DFT results

dhcp Co by MS0 → net moment 1.8 μB per atom [experiment: Co (phase not stated): saturation moment per atom = 1.72 μB (at absolute zero)]
Sc$_6$WO$_{12}$ (space group No. 148) by HSE06 hybrid DFT → calculated band gap 4.7 eV
C$_6$H$_{12}$N$_2$Te$_4$Sn (space group No. 15) by DFT (PBEsol) → calculated band gap 1.4 eV
Cs$_2$H$_2$Te (space group No. 15), +2% biaxial strain parallel to (010) by DFT-LDA (remark: doubtful) → mean electron mass 0.64 electron masses
Cs$_2$AgAuSe$_2$ (space group No. 187) by WC → elastic constant C44 15.13 GPa, Poisson's ratio (Hill average) 0.286, longitudinal speed of sound in a polycrystal 2.984 km/s, transverse speed of sound in a polycrystal 1.634 km/s, elastic Debye temperature 171.8 K
Pt$_2$Ge (space group No. 194) by DFT (PBEsol) → calculated band gap 0.0 eV
Ti2RuNi2Si5 (space group P4mm) by v2-sregTM → density of states within about 0.4 eV of the Fermi level 0.423 states/eV per atom
InScPt$_2$Ga$_2$ (space group No. 164) by PET-MAD-S 1.6 (machine-learned potential) → bulk modulus 112 GPa
VSeS (space group No. 6), opposite spins on successive (010) layers by rev-vdW-DF2 → volume 18 Å³ per atom
Ca$_2$Ni$_2$GaSn$_3$ (space group No. 8), at a pressure of 0.5 GPa by HSE06 hybrid DFT → calculated band gap 0.0 eV
Al$_7$AsSb$_6$ (space group No. 119) by HSE06 hybrid DFT → calculated band gap 1.6 eV
PtNi$_3$Cu$_2$ (space group No. 164) by r2SCAN meta-GGA → energy of formation 0.0 eV per atom
Sc$_4$RhCu$_2$In (space group No. 166) by DFT (PBEsol) → density of states within about 0.2 eV of the Fermi level 0.664 states/eV per atom
Rh$_3$Ni$_3$Ru$_2$Al$_8$ (space group No. 123), ordered P4/mmm structure with 50% unlike-atom pairs by DFT (PBEsol) → energy of formation -0.8 eV per atom
NiAl4 (space group I4/m) by r2SCAN meta-GGA → volume 14 Å³ per atom
ReAu$_3$Cu (space group No. 15) by DFT (PBEsol) → mean distance from the Re site to its 12 nearest neighbours 2.794 Å
YTaN$_2$O (space group No. 99) by RPA@r2SCAN → energy of formation -1.9 eV per atom
FeCo3Pd3 (space group Cm) by EAM (force field) → lowest optical phonon at the zone centre (negative if imaginary) 85.11 cm⁻¹
ReZrSe$_4$ (space group No. 65) by DFT (PBEsol) → density of states within about 0.2 eV of the Fermi level 0.723 states/eV per atom, spin polarisation near the Fermi level -4.15 %, largest spin moment on one atom 0.709 μB
hanawaltite (Hg$_7$O$_3$Cl$_2$), -2% biaxial strain parallel to (001) by DFT-LDA (remark: doubtful: it relaxed to a cell whose proportions differ from the given one's by over 8%) → volume 21 Å³ per atom [experiment: unstrained Hg7O3Cl2 (Pbcm): volume = 22.09 Å³/atom (diffraction)]
C$_{10}$H$_7$Br$_2$NO$_3$S (space group No. 2) by DD-RSH-CAM → calculated band gap 5.4 eV
BiSbSe$_4$ (space group No. 12) by r2SCAN+D3(BJ) (remark: doubtful: it relaxed to a cell whose proportions differ from the given one's by over 8%) → energy of formation -0.2 eV per atom
YLa3O6 (space group R-3) by HSE06 hybrid DFT → volume 18 Å³ per atom
B2 MnPd (space group No. 221), -2% biaxial strain parallel to (111) by MS1 (remark: not the ground state) → net moment 2.3 μB per atom